First-principles data

Ga2TeSe (space group P-6m2, no. 187), -1.2% [11-20] uniaxial strain | HSE06+D3 | calculated E_gap 1.1 eV [lab value: GaTe0.5Se0.5 (alloy, monoclinic, C2/m): band gap = 1.8 eV (nanostructure, photoluminescence)]
ZrTa (space group P4/nmm, no. 129) | vdW-DF-cx | calculated E_gap 0.0 eV
PbCd2SeTe2 (space group Cm), -0.75% uniaxial strain along [010] | GGA-PBEsol | min. optical phonon freq. at Γ (imag. as negative) 20.14 1/cm | direction-averaged optical dielectric constant 8.678 | long-wavelength refractive index n∞ averaged over polarisation directions 2.946
CdI2-type SiS2 (space group P-3m1) | r2SCAN+D4 | mean atomic volume 18 A^3/atom [lab value: SiS2 (I-42d): volume = 21.34 Å³/atom (diffraction)]
Hg2Mn3S2Te3 (space group R3m, no. 160) | LDA (remark: not the ground state; doubtful: it includes the strain energy of another functional's geometry) | formation enthalpy -0.1 eV per atom
KTlS (space group P2_1/m, no. 11) | HSE | calculated direct band gap 2.456 eV
cubic CsO4Cl (space group F-43m, no. 216) | HSE06+BSE | Eb (lowest direct exciton) 2.522 eV | photon energy of the first optically allowed exciton resonance 6.234 eV | n at 589 nm including e–h interaction 1.527 [lab value: CsO4Cl (Pnma): refractive index = 1.479 (at 589 nm)]
H4SnAs2F2 (space group C2/m, no. 12) | LDA | min. optical phonon freq. at Γ (imag. as negative) 49.66 1/cm
MgAuGa (space group F-43m, no. 216) | SevenNet-l3i5 (machine-learned potential) | mean atomic volume 21 A^3/atom [lab value: MgAuGa (P-62m): volume = 17.62 Å³/atom (296 K, diffraction)]
CdHg3ZnSTe4 (space group Cm) | GGA-PBEsol | mean atomic volume 31 A^3/atom
Cs3F2I (space group P-3m1, no. 164) | GGA-PBEsol | formation enthalpy -2.3 eV per atom
Ta2Ge3 (space group I4/mmm, no. 139) | HSE (remark: without LO-TO splitting) | highest Γ-point phonon frequency 202 1/cm
TiRh2Zn (space group Pmmm) | r2SCAN+SOC | N(E) within ~0.2 eV of EF 0.254 states/eV per atom | mean Fermi speed 2.482 10⁵ m/s
ZnReO3 (space group R-3, no. 148) | r2SCAN+rVV10 | electron effective mass m* 1.25 m₀
CsRbPtH2 (space group R3m, no. 160) | GGA-PBEsol | B0 14 GPa
La2BiO2 (space group I4/mmm, no. 139), [001], [100] shear strain component = +3.38% | r2SCAN+D4 | N(E) within ~0.2 eV of EF 0.153 states/eV per atom
HgGaBr4 (space group P-1, no. 2) | r2SCAN+D3(BJ) | mean atomic volume 31 A^3/atom
D019 WIr3 | GGA-PBEsol | mean atomic volume 14 A^3/atom [lab value: volume = 14.35 Å³/atom (diffraction)]
SbGa3P4 (space group P3m1, no. 156) | r²SCAN | min. optical phonon freq. at Γ (imag. as negative) -28.10 1/cm
YAu5As (space group P4/mmm, no. 123) | MACE-MPA-0 (machine-learned potential) | formation enthalpy -0.3 eV per atom
C2F6O3 (space group P-1, no. 2), at 1.5 gigapascals | r2SCAN+D3(BJ) | a-axis lattice constant 4.576 Å | b-axis lattice constant 7.127 Å | lattice constant c 7.538 Å | theoretical density 2.574 g cm⁻³ | nearest-neighbor distance averaged over all atoms 1.344 Å | minimum first-shell distance around O 1.387 Å
La6As2PSb3 (space group C2/m, no. 12) | LDA | N(E) within ~0.4 eV of EF 0.223 states/eV per atom
Sc4Sb3S (space group Cmmm, no. 65) | GGA-PBEsol | formation enthalpy -1.2 eV per atom
MgZn3O4 (space group Cmmm, no. 65), -2.4% strain along [100], no Poisson relaxation | r²SCAN | nearest-neighbor distance averaged over all atoms 2.099 Å | minimum first-shell distance around O 2.088 Å | first-shell O bond distance (max.) 2.156 Å
rhombohedral BaTiO3 | r²SCAN | calculated E_gap 2.9 eV [lab value: BaTiO3 (tetragonal perovskite): band gap = 3.2 eV (approximate value)]
Mg2CdSe3 (space group Cmc2_1, no. 36) | SCAN+rVV10 (remark: doubtful: it includes the strain energy of another functional's geometry) | mixing energy relative to CdSe and MgSe in the P63mc structure 0.646 meV/atom
Sc3InBi2O4 (space group Amm2) | HSE | N(E) within ~0.4 eV of EF 0.115 states/eV per atom
BiSbV2O8 (space group P2) | GGA-PBEsol (remark: doubtful: two programs disagree under PBEsol) | εs 19
AgBC4P2N2 (space group Cmm2, no. 35) | r²SCAN | theoretical density 1.898 g cm⁻³ | nearest-neighbor distance averaged over all atoms 1.456 Å | a-axis lattice constant 8.186 Å | b-axis lattice constant 9.166 Å | lattice constant c 5.987 Å | average distance from N to the nearest atom 1.151 Å
TiTa2Nb3 (space group P4/mmm, no. 123) | GGA-PBEsol | min. optical phonon freq. at Γ (imag. as negative) 52.52 1/cm
Zr2ZnGe (space group P4/mmm, no. 123) | GGA-PBEsol | formation enthalpy -0.4 eV per atom
Sb2S5 (space group C2/c, no. 15) | MACE-MPA-0 (machine-learned potential) | formation enthalpy 0.1 eV per atom